Calculated properties

Formula, Symmetry, Case, measured, Functional, Remark, Result
CsMnBr3 (cesium manganese bromide), "P6_3/mmc, #194", -, "ordered moment = 3.3 μB (for Mn, neutron diffraction)", r2SCAN+rVV10, not the ground state, maximum local spin moment 4.608 Bohr magnetons
Cr3Si4 (chromium silicide), "I4/mmm, #139", "(110) facet, thickness t = 4.3 Å", -, r2SCAN+rVV10, -, calculated energy band gap 0.00 eV